Computed values

r2SCAN meta-GGA run on CuAuSn (Pnma) finished: formation enthalpy = -0.07 eV/atom
r²SCAN+D4 run on CuHgSeCl (Pbam) finished: volume per atom = 23.4 Å³ per atom; vs experimental value: volume = 23.54 Å³/atom (diffraction)
r2SCAN meta-GGA run on Li9B18P (Amm2) finished: magnetic moment = 0.00 Bohr magnetons per atom
r2SCAN meta-GGA run on TiO2 (Pnma) finished: ρ_calc = 4.53 g/cm^3, formation energy ΔEcp relative to the most competing phases = 64 meV/atom, cohesive energy (E_coh) = 6.72 eV/atom; vs experimental value: density = 3.87 g/cm³ (TiO2-R (ramsdellite)); TiO2 (phase not stated): cohesive energy = 1913 kJ/mol (atomisation enthalpy at 298 K)
a calculation of effective masses (r²SCAN on HSE06's structure, without spin-orbit coupling) run on tetragonal double perovskite Sr2CdWO6 (I4/m) finished: mh* along the lightest direction = 2.64 m0, highest hole effective mass in any crystal direction = 36.58 m0, energy separation to the next band at the valence band maximum = 0.39 eV, closest approach in energy of the next band to the lowest conduction band in the vicinity of the CBM = 0.19 eV, minimum energy spacing between the highest and second-highest valence bands near the band edge = 0.09 eV
r²SCAN, static, by perturbation theory run on SnBrF (Ama2) finished: powder average of the second-order non-linear coefficient d at zero frequency = 8.20 pm/V, maximum static SHG coefficient for parallel polarizations = 12.96 pm/V
vdW-DF-cx run on BiThTe (P4/nmm) finished: ρ_calc = 10.32 g/cm^3, formation energy ΔEcp relative to the most competing phases = -34 meV/atom, Fermi-level density of states = 0.50 per eV per atom
r2SCAN meta-GGA run on Pa14Ni8Cu42Al (P-6) finished: volume per atom = 14.8 Å³ per atom
DFT (PBEsol) run on RbCeNi2As2 (P-3m1) finished: resistivity of a square wire of width 8 nm at 300 K = 35.3 μΩ·cm
r²SCAN+rVV10 run on K2MgBr2Cl2 (I4/mmm) finished: calculated band-gap energy = 5.19 eV
r²SCAN+rVV10 run on Na3PO4 (Pnma) finished: formation enthalpy = -2.38 eV/atom; vs experimental value: Na3PO4 (P-421c): formation enthalpy = -460 kcal/mol (298 K)
r2SCAN meta-GGA run on CsAc2CuSeS3 (Cmcm) finished: ρ_calc = 5.62 g/cm^3, formation energy ΔEcp relative to the most competing phases = 0 meV/atom, cohesive energy (E_coh) = 4.79 eV/atom
r²SCAN+rVV10, for the best-conducting or the mean polarisation run on ThZrN2 (R-3m) finished: lowest plasmon energy for the most conductive or the average polarisation = 2.73 eV
r2SCAN meta-GGA run on LiHg2Sn (P4/mmm) finished: magnetic moment = 0.00 Bohr magnetons per atom
r²SCAN+rVV10 run on Au2S (Pn-3m) finished: ρ_calc = 9.78 g/cm^3, cohesive energy (E_coh) = 3.60 eV/atom; vs experimental value: density = 11 g/cm³ (cubic, 298 K)
r2SCAN meta-GGA run on NaGa2AlF6 (Fm-3m) finished: magnetic moment = 0.00 Bohr magnetons per atom